Calculated properties

compound & space group & system & theory & remark & result & expt. \\
\hline
ScAlO3 & R-3 & - & DFT (r2SCAN) & - & average volume per atom 10.1 Å³ per atom & ScAlO3 (Pnma): volume = 9.30 Å³/atom (293 K, diffraction) \\
SiGe & Cm & - & DFT (LDA) & - & lattice constant a 14.47 Å; cell length b 3.886 Å; length of lattice vector c 9.283 Å & - \\
Sn3Ge6Se4S2Te3 & Cm & - & DFT (LDA) & doubtful: it includes the strain energy of another functional's geometry & SnGe2Se2Te–SnGe2S2Te mixing energy (P3m1 endmembers as reference) 2.713 meV/atom & - \\
SnGe7Si4 & P3m1 & v_{Si} (q = 0) defect (site 3 of 4), 48-atom host supercell, chemical potentials taken from the elemental phases & MACE-MPA-0 (machine-learned potential) & - & formation energy 1.48 eV & - \\
Te8Se & C2 & (100) face, 11.1 Å slab & DFT (LDA) & - & computed smallest direct gap 0.600 eV & - \\
GaAlInP3 & P3m1 & (11-20) face, 7.9 Å slab & SevenNet-l3i5 (machine-learned potential) & - & γ_surf 0.66 J/m^2 & - \\
C49 TiSi2 & - & (100) face, 5.3 Å slab & DFT (LDA) & - & electronic density of states near the Fermi level (within about 0.2 eV) 0.846 states/eV per atom & - \\
I-Cu2WS4 & I-42m & atomically thin sheet, 2-layer & SCAN & - & E_vac − E_CBM 4.24 eV & - \\